Computed values

Crystal, Symmetry, System, lab value, Functional, Remark, Result
gamma-NaFeO2, -, -, NaFeO2 (Pna21): volume 13.60 Å³/atom (diffraction), r2SCAN+U, -, average volume per atom 13.9 Å³/atom
AgAl8, P-3m1, -, -, r2SCAN meta-GGA, -, rigidity modulus 46 GPa; tensile modulus 119 GPa
Zr3Sn7O20, Cmmm, -, -, DD-r2SCANH with spin-orbit coupling, -, computed band gap 5.07 eV
HoPt3, Pm-3m, -, -, r2SCAN meta-GGA, 4f moments left out, total magnetic moment per atom 0.00 Bohr magnetons per atom
Cs2GeI2Cl4, I4/mmm, "wavelength: 193, thickness: 2000, diameter: 50, bias: 3, gap: HSE06, bands: semilocal, electron mobility: 30", -, "a photodiode's simulation (drift-diffusion from r2SCAN and HSE06, with an input set by hand)", with an input set by hand, photodiode f_3dB 1.28 GHz; QE at 193 nm 100 %; bandwidth-efficiency product 1.28 GHz; saturation current density J_sat 36.7 A/cm²
wurtz-stannite Cu2MgSiS4, -, -, -, "AMSET without the carriers' screening of phonons (r2SCAN's bands fitted to HSE06's, with spin-orbit coupling)", -, "fraction of hole scattering due to polar phonons in the pure crystal at 900 K 96 %; ratio of the maximum p-type power factor along the best axis to the worst-axis power factor at the same carrier concentration (AMSET, 900 K) 3.3; AMSET best-axis power factor S²σ at optimal hole doping at 900 K 15.3 μW/(cm K²); p-type conductivity at p = 10¹⁹ cm⁻³ and 900 K (AMSET) 5 S/cm; μh (p = 10¹⁹ cm⁻³, 900 K, AMSET) 3 cm² V⁻¹ s⁻¹"
GdFe4B, P6/mmm, (11-20) face, -, r2SCAN meta-GGA, -, work function 3.72 eV
Mg3SnO, Pm-3m, (110) face, -, r2SCAN meta-GGA, -, surface formation energy 0.83 J/m^2
monoclinic GeAs, -, -, -, r2SCAN+rVV10, -, average volume per atom 23.6 Å³/atom
Na4SnO3, Cc, -, -, r2SCAN+rVV10, -, total magnetic moment per atom 0.00 Bohr magnetons per atom
ZnAuF5, P-1, -, -, r2SCAN meta-GGA, -, E_f -1.79 eV per atom
RbLiZnO2, I-4m2, -, -, r2SCAN+rVV10, -, total magnetic moment per atom 0.00 Bohr magnetons per atom